Compound, Symmetry, Case, Functional, Result, observed
MgRbH₃, Pm3̄m, -, r²SCAN, volume 14 Å3/atom, -
CsIn3Bi, P4/nmm, -, r²SCAN+rVV10, ΔHf -0.2 eV per atom, -
Re4Tc, Cmcm, -, r²SCAN, ΔHf 0.0 eV per atom, -
triclinic Mo₂Ag₂O₇, -, -, DD-RSH-CAM with spin-orbit coupling, "theoretical smallest vertical gap relative to the band gap Eg, both from DD-RSH-CAM 0.03 eV", -
ordered In₀.₅Al₀.₅N, Pna2₁, -, "r²SCAN, of the electrons alone, at long wavelengths", refractive index 2.345; optical birefringence 0.068, -
Sn₂Ag₂Sr, I4/mmm, -, r²SCAN+rVV10, ρ_calc 7.13 g cm⁻³; formation energy with respect to competing phases -9 meV atom⁻¹; cohesion energy 3.44 eV per atom; DOS(EF) 0.31 per eV per atom, -
SnPd₂Te₃Se₃, R3, -, r²SCAN+rVV10, solar absorptance of a flat surface 33 %; quasi-static Q_LSPR (−ε1/ε2) at 633 nm 0.47; optical reflectance for 633 nm light 69 %; visible light transmittance of a film 10 nm thick 18 %; reflectance contrast between polarisations at 633 nm 2 points; ⟨ε2^inter⟩ (λ = 800–2500 nm) 53.9, -
SnSr₃Se₂S₂, Fmm2, -, r²SCAN, minimum eigenvalue of the hole effective-mass tensor 0.15 m_e; highest hole effective mass in any crystal direction 8.93 m_e; hole density-of-states effective mass 0.67 m_e; VB1–VB2 splitting at the VBM 1.96 eV; smallest energy separation to the next band among states near the valence band maximum 1.84 eV; energy separation between the VBM and the opposite-spin valence band edge 0.00 eV, -
SrB₃C₃ clathrate, -, -, r²SCAN, magnetization M 0.0 μB per atom, -
Lu2Ni2Pb, Cmmm, "wavelength: 633, thickness: 10", r²SCAN+rVV10, minimum ħω_p over polarizations 2.90 eV; ratio of the second-largest to the largest principal plasma energy 0.93; optical reflectance for 633 nm light 55 %; quasi-static Q_LSPR (−ε1/ε2) at 633 nm 0.21; lightness L* 76; a* 6, -
NbLi₃O₄, C2/m, -, r²SCAN+rVV10, ΔHf -2.6 eV per atom, -
Li₂SiO₃, Cmc2₁, -, r²SCAN+rVV10, frequency of the lowest Γ-point optical mode 210 1/cm; maximum phonon frequency ω_max at Γ (with NAC) 1151 1/cm, -
MoPbO₄, I4₁/amd, "gap: own, wavelength: 589, thickness: 500", "r²SCAN with independent particles and r²SCAN's gap, where absorption reaches 1 per μm", photon energy at α = 1 × 10⁴ cm⁻¹ 3.23 eV, -
Cs2As4O7, Pmma, -, r²SCAN+rVV10, ΔHf -1.5 eV per atom, -
TlSrAs, Pnma, -, r²SCAN+rVV10, magnetization M 0.0 μB per atom, -
SbI₃, R3̄c, -, r²SCAN+rVV10, volume 40 Å3/atom, SbI3 (R-3): volume = 42.20 Å³/atom (diffraction)
BaCrS2Br, P4/mmm, -, r²SCAN+rVV10, ρ_calc 4.77 g cm⁻³; formation energy with respect to competing phases 274 meV atom⁻¹; cohesion energy 4.25 eV per atom; DOS(EF) 0.24 per eV per atom, -
CsNaB₂F₈, R3̄, -, "r²SCAN, of the electrons alone, at long wavelengths", refractive index 1.339; optical birefringence 0.010, -
SnRb₂Br₂Cl₂, I4/mmm, -, "r²SCAN, of the electrons alone, at long wavelengths", optical birefringence 0.232; refractive index 1.960, -
SiO₂, I4/m, -, r²SCAN+rVV10, ΔHf -3.0 eV per atom, "SiO2 (low-temperature quartz, P3121): formation enthalpy = -911.5 kJ/mol (298 K)"
dolomite-type BaTiB₂O₆, R3̄, -, r²SCAN, ΔHf -3.1 eV per atom, -
GeS, P213, -, r²SCAN+rVV10, ρ_calc 3.88 g cm⁻³; formation energy with respect to competing phases 66 meV atom⁻¹; cohesion energy 3.80 eV per atom, GeS (Pnma): cohesive energy = 3.71 eV per atom (heats of formation); GeS (amorphous): density = 3.31 g/cm³ (freshly precipitated powder)
LuCsS₂, R3̄m, -, HSE06, theoretical VBM–CBM gap 3.0 eV, -
TeCl₄, I4₁/amd, -, r²SCAN+rVV10, magnetization M 0.0 μB per atom, -